Simulation summary

wurtzite GaN (P63mc), uniaxial strain ∥ [0001]: -1.5% by GFN1-xTB (tight binding) => volume per atom 12.8 Å³ per atom; vs expt.: unstrained GaN (P63mc): volume = 11.52 Å³/atom (diffraction)
hexagonal La2O3 (P-3m1), ε_biax = +1% in the (0001) plane, all other strains zero by PBE+D3(BJ) => strain energy 3.315 meV/atom, average of the two in-plane principal stresses (tension taken as positive) 3.143 GPa
TlAlH4 (P4/mmm) by PW91 (remark: doubtful: the gap is so narrow that the bands may be crossed or inverted) => calculated electronic band gap 0.09 eV
SrNbSbS6 (P312), +3% uniaxial strain along [0001] by DFT (LDA) => average transverse strain -0.612 %